Q: What does PBE0@PBE give for alpha-GeTe in R3m (-1% (0001) biaxial strain)?
A: The calculated minimum direct energy gap is 1.583 eV.

Task: estimate the HSE06 result for Cu<sub>2</sub>O in Pn-3m (under 4 GPa pressure).
Answer: calculated minimum direct energy gap 2.144 eV
As measured, Cu2O (Pn-3m) at ambient pressure has a band gap of 2.02 eV.

Q: What does GW (G0W0@LDA) give for ordered In<sub>0.5</sub>Al<sub>0.5</sub>P in P-4m2 (uniaxial strain ε = -1.2% along [100])?
A: The calculated minimum direct energy gap is 2.372 eV.
As measured, In0.5Al0.5P (zincblende random alloy, F-43m) has a smallest direct gap of 2.6 eV (film, low-temperature optical absorption).

Q: What does LAK give for marcasite FeS<sub>2</sub> (uniaxial strain ε = +3% along [001])?
A: The calculated minimum direct energy gap is 1.609 eV.